DFT results

rhombohedral AgTlO₂ (No. 166) was studied in r2SCAN, where its mean atomic volume equals 16 Å3/atom.

Within vdW-DF3-opt2, distorted 1T-NbTe₂ is found to have a mean atomic volume of 26 Å3/atom. In experiments on NbTe2 (C2/m), the volume is 26.20 Å³/atom (diffraction).

Within r²SCAN+rVV10, rhombohedral Mn₃NaI₈ (No. 166) is found to have a mean atomic volume of 34 Å3/atom.

PbSb2O6-type CaSb2O6 (P-31m) was studied in HSE06, where its mean atomic volume equals 13 Å3/atom. As measured, it has a volume of 13.27 Å³/atom (294 K, diffraction).

Within r2SCAN, cubic RhScH₃ (No. 221) is found to have a mean atomic volume of 9 Å3/atom.

rhombohedral Zn₄O₃S (No. 160) was studied in r2SCAN, where its mean atomic volume equals 14 Å3/atom.

rhombohedral La₄SiO₂ (No. 166) was studied in r²SCAN+rVV10, where its mean atomic volume equals 24 Å3/atom.

CaCoGeO4 (Pnma) was studied in r²SCAN+U, where its mean atomic volume equals 13 Å3/atom.

Within HSE06, tetragonal TaCsN₂ (No. 122) is found to have a mean atomic volume of 21 Å3/atom.

Within r²SCAN+rVV10, trigonal PaCs₂F₆ (No. 164) is found to have a mean atomic volume of 20 Å3/atom.

Within r²SCAN+rVV10, orthorhombic Cu₅Pt₇ (No. 25) is found to have a mean atomic volume of 14 Å3/atom.

hexagonal SnTi₂N (No. 194) was studied in r2SCAN, where its mean atomic volume equals 15 Å3/atom.

rhombohedral Ta₄Ti (No. 166) was studied in r2SCAN, where its mean atomic volume equals 18 Å3/atom.

rhombohedral InGdSe₂ (No. 166) was studied in r2SCAN, where its mean atomic volume equals 29 Å3/atom.

Within r2SCAN, tetragonal NdPrSb (No. 139) is found to have a mean atomic volume of 31 Å3/atom.

Within r2SCAN, Sr7HfN6 (Pbcn) is found to have a mean atomic volume of 20 Å3/atom.

LiNbO3-type ZnPbO₃ (No. 161) was studied in r2SCAN, where its mean atomic volume equals 12 Å3/atom.

Within r2SCAN, WGe2 (P6222) is found to have a mean atomic volume of 15 Å3/atom.

Within r2SCAN, L10 FeNi (P4/mmm) is found to have a mean atomic volume of 11 Å3/atom. Measurements on it find a volume of 11.49 Å³/atom (diffraction).

YVO3 (Pnma) was studied in r2SCAN, where its mean atomic volume equals 11 Å3/atom. Measurements on it find a volume of 11.14 Å³/atom (diffraction).

rhombohedral RhTe₆Cl₃ (No. 167) was studied in HSE06+D3, where its mean atomic volume equals 27 Å3/atom.

Within HSE06, tetragonal Dy₂O₂Te (No. 139) is found to have a mean atomic volume of 19 Å3/atom. Measurements on it find a volume of 19.09 Å³/atom (diffraction).

Within r2SCAN, orthorhombic InZnSr₃ (No. 63) is found to have a mean atomic volume of 36 Å3/atom.

monoclinic Al₃Mg₉Sr (No. 12) was studied in PBEsol, where its mean atomic volume equals 22 Å3/atom.

orthorhombic Nb₂Sc₅C₇ (No. 65) was studied in PBEsol, where its mean atomic volume equals 13 Å3/atom.

tetragonal Rb₃NbO₈ (No. 121) was studied in r2SCAN, where its mean atomic volume equals 17 Å3/atom.

Within HSE06, orthorhombic ZnMg₂Se₂S (No. 36) is found to have a mean atomic volume of 24 Å3/atom.

monoclinic Bi₅InCd₂ (No. 8) was studied in r²SCAN+rVV10, where its mean atomic volume equals 30 Å3/atom.

Within r²SCAN+rVV10, monoclinic HfSe₂S (No. 11) is found to have a mean atomic volume of 22 Å3/atom.

orthorhombic Mn₂Cr₃TiB₄ (No. 38) was studied in r2SCAN, where its mean atomic volume equals 9 Å3/atom.

hexagonal Ti₃SiN₂ (No. 194) was studied in r2SCAN, where its mean atomic volume equals 11 Å3/atom.

Within HSE06, rhombohedral ordered MgSe₀.₇₅S₀.₂₅ (No. 160) is found to have a mean atomic volume of 25 Å3/atom.